Benchmark for LiGaSi (F-43m)

### Volume
| source | value | notes |
|---|---|---|
| a learned potential, on a structure that the potential relaxed and DFT didn't, by a learned potential, on a structure that it relaxed and DFT didn't | 16.77 Å³/atom | calculated |
| expt. | 18.83 Å³/atom | diffraction |